Calculated properties

B2 RuAl by revPBE → formation energy per atom -0.67 eV per atom; vs experiment: formation enthalpy -124 kJ/mol, or -0.643 eV per atom (give or take 0.017, by direct synthesis calorimetry)
Heusler ScNi2Sn [Fm-3m] by DFT (LDA) → DOS within ~0.2 eV of E_F 0.608 states/eV per atom, average Fermi velocity 3.824 10⁵ m/s
L12 Ni3Ge [Pm-3m] by DFT-r2SCAN (remark: doubtful) → bulk resistivity at room temperature 38.4 μΩ·cm
CsCl-type YRh by DFT-PBEsol → bulk resistivity at room temperature 7.4 μΩ·cm
zinc-blende CdS by DFT-PBE → average volume per atom 25.9 Å^3/atom; vs experiment: volume 24.81 Å³/atom (diffraction)
LiMgPdSn [F-43m] by optB88-vdW → DOS within ~0.2 eV of E_F 0.277 states/eV per atom, average Fermi velocity 9.589 10⁵ m/s
ordered Ga0.25Al0.75N [R-3m] by DFT-PBEsol → lattice parameter a 2.893 Å, length of lattice vector c 28.36 Å, density 5.011 g/cm3, mean NN distance 2.037 Å
TiSiC2 [P3m1], uniaxial strain ∥ [0001]: +1% by DFT-PBEsol → average Poisson strain -0.283 %
Sn3WO8 [Immm] by DFT-PBEsol → average volume per atom 12.3 Å^3/atom
AuCu3-type LaSn3 by DFT (LDA) → average volume per atom 25.8 Å^3/atom; vs experiment: volume 27.17 Å³/atom (diffraction)
RbLiSe [P4/nmm], lattice parameters set to RbLiS values by DFT (LDA) → directionally averaged hole effective mass (harmonic mean) 0.736 m0
Cd2ZnTe3 [I-4m2] by PET-OMAD-S (machine-learned potential) → Hill shear modulus 16.69 GPa, Hill-averaged Young's modulus 44.31 GPa, c11 68.22 GPa, c12 23.34 GPa, c13 36.14 GPa, c33 56.55 GPa
zinc-blende BeS [F-43m], +1% uniaxial strain along [110] by PET-OMAD-S (machine-learned potential) → energy relative to the unstrained structure 0.658 meV/atom, uniaxial stress σ (positive in tension) 1.524 GPa
In [I4/mmm] by DFT-r2SCAN → 300 K lattice-scattering resistivity in the basal plane 10.14 μΩ·cm, phonon resistivity ρ_ph parallel to c at T = 300 K 10.76 μΩ·cm, λ 1.248, electronic mean free path at T = 300 K 7.230 nm; vs experiment: resistivity 8.33 μΩ cm (in the basal plane, 298 K), resistivity 8 μΩ cm (tetragonal, single crystal, along c, 298 K), electron–phonon coupling constant 0.85 (point-contact (transport-like) lambda, free-electron model, point-contact spectroscopy)
TaV2N3 [P-6m2] by DFT-r2SCAN (remark: doubtful) → DOS within ~0.2 eV of E_F 0.089 states/eV per atom
ScAgSe2 [P-3m1], +1.5% equibiaxial strain in (0001) by DFT (LDA) → calculated minimum direct band gap 0.990 eV